compound & symmetry & case & method & remark & result & experiment \\
\hline
ZrNi₂Ge₂ & I4/mmm & - & GGA-PBEsol & - & C33 252.8 GPa; C44 71.98 GPa; isotropically averaged Drude plasma energy 4.889 eV; Drude plasma frequency for light polarized in the basal plane 4.299 eV; Drude plasma energy ħω_p along the c axis 5.896 eV; mean ρ0 × λ over crystal directions 10.37 10⁻¹⁶ Ω m² & - \\
TeP2O6F2 & P-3 & +1% biaxial strain in the (0001) plane & rVV10 & - & calculated minimum vertical band gap 3.537 eV & - \\
Zn₂AsN₃ & Cmc2₁ & - & GGA-PBEsol & - & harmonic average of the effective mass of holes over crystal directions 0.916 m_0; modulus of rigidity (Hill average) 84.52 GPa; E_VRH 216.8 GPa; maximum zone-centre vibrational frequency of the computational cell 790.1 cm⁻¹; νH 0.282; polycrystalline longitudinal sound velocity 6.817 km s⁻¹ & - \\
SnCaF₆ & P312 & at 8 GPa & GW (G₀W₀@PBE) & - & calculated minimum vertical band gap 9.779 eV & - \\
LaFe2Ge2 & I4/mmm & - & HSE12 & - & calculated band gap 0.00 eV & band gap 0 eV (a metal, no gap) \\
CoIrRuNb & Pmmm & at 6 GPa & DFT-LDA & - & minimum optical phonon frequency ω_min at the Γ point (imaginary modes negative) 151.6 cm⁻¹ & - \\
Pd₂SrSiSb & I4mm & - & SevenNet-0 (machine-learned potential) & - & minimum optical phonon frequency ω_min at the Γ point (imaginary modes negative) 19.29 cm⁻¹ & - \\
Be₃CdS₃Se & Pmm2 & uniaxial strain ε = +3% along [100] & DFT-LDA & without LO-TO splitting & highest Γ-point phonon frequency 607 cm⁻¹ & - \\